| Formula | Space group | Case | Theory | Result | experimental value |
|---|---|---|---|---|---|
| TiAl2 | Cmmm, No. 65 | -3% biaxial strain parallel to (100), zero out-of-plane strain | HSE03 | density of states within about 0.2 eV of the Fermi energy 0.307 states/eV per atom; energy difference ΔE with respect to the unstrained lattice 26.76 meV atom⁻¹; average of the two in-plane principal stresses (tension taken as positive) -9.781 GPa | - |
| Sb2Te3 | I4_1md, No. 109 | - | LDA | lowest zone-centre optic mode frequency (negative when imaginary) -50.26 1/cm | - |
| GeI2 | P3m1, No. 156 | - | HSE06 | calculated bandgap 2.59 eV | GeI2 (P-3m1): band gap 2.59 eV (optical measurement) |
| Ga2SSe2 | Imm2, No. 44 | +2% biaxial strain parallel to (001), zero out-of-plane strain | r²SCAN+D3(BJ) | calculated bandgap 1.72 eV | - |
| Sc3CuGa2AlGe2 | Amm2, No. 38 | - | r2SCAN | λ 0.405; average distance an electron travels between collisions at 300 K 5.593 nm | - |
| Zr2CB | P4mm | - | vdW-DF2 | density of states within about 0.4 eV of the Fermi energy 0.415 states/eV per atom | - |
| ZnScInSSe3 | P1, No. 1 | - | WC | mean atomic volume 25.8 Å^3/atom | - |
| AuGa | P21/m | - | MS0 | calculated bandgap 0.00 eV | AuGa (B31): band gap 0 eV (a metal, no gap) |